formula  space group  case  method  remark  result  experimental value
Al2Te5  Cmc2_1  (001) biaxial strain, ε∥ = +2%, ε⊥ = 0  rVV10  without LO-TO splitting  highest-frequency Γ mode without LO–TO splitting 352 cm^-1  -
Cu7Ge  Fm-3m  under +2.25% shear between [110] and [001]  WC  -  density of states N(E) averaged over approximately EF ± 0.2 eV 0.277 states/eV per atom  -
LiIO3 (lithium iodate)  P6_3  (0001)-plane biaxial strain: +0.8%  HSE06  -  calculated band gap 5.13 eV  unstrained LiIO3 (P63): band gap = 4.0 eV (298 K)
CoWTa2  Fm-3m  -  mBEEF  -  magnetization M 0.30 μ_B/atom  -
Ga2AlLi3O6  P-31m  -  MS-PBEl  -  E_f -2.12 eV atom⁻¹  -
SnCuZr2  P4/mmm  same cell size and shape as Ti2CuSn  HSE06  without LO-TO splitting  highest-frequency Γ mode without LO–TO splitting 300 cm^-1  -
wurtz-stannite CdAg2SiS4  -  (010)-plane biaxial strain: -2.4%  MACE-MPA-0+D3(BJ) (machine-learned potential)  -  volume per atom 21.6 A^3/atom  -
SnSc2ZnN4  I-4  -  PET-MAD-S 1.6 (machine-learned potential)  -  E_f -1.00 eV atom⁻¹  -
Cu2HgSnSeS2Te  Cm  -  PBEsol  -  longitudinal wave velocity of the polycrystalline aggregate 3.828 km/s; isotropic aggregate VS 1.837 km/s; θD from elastic constants 214.3 K  -
Na2HOCl  P2_1/m  -  HSE06  doubtful  hole eff. mass (directional harmonic avg.) 1.679 m_0  -
Ga3Cd  P4/mmm  -  HSE06  doubtful: it includes the strain energy of another functional's geometry  E_f 0.09 eV atom⁻¹  -
CaLi2Si  F-43m  -  SCAN  -  volume per atom 19.9 A^3/atom  -
TlPF6 (thallous hexafluorophosphate)  R-3m  -  PBEsol  -  calculated minimum direct band gap 6.104 eV  -
Sn2K2TeSe5  P1  -  MACE-MPA-0 (machine-learned potential)  -  lowest optical-branch frequency at the BZ center (negative for an imaginary mode) 33.88 cm^-1  -
blue gold (In2Au)  -  uniaxial [110] strain of -0.75%  CHGNet 0.3.0 (machine-learned potential)  -  volume per atom 25.0 A^3/atom  unstrained In2Au (Fm-3m): volume = 22.91 Å³/atom (diffraction)
PbInIr2  P4/mmm  -  r2SCAN  -  density of states N(E) averaged over approximately EF ± 0.2 eV 0.335 states/eV per atom; average vF 7.663 10⁵ m/s  -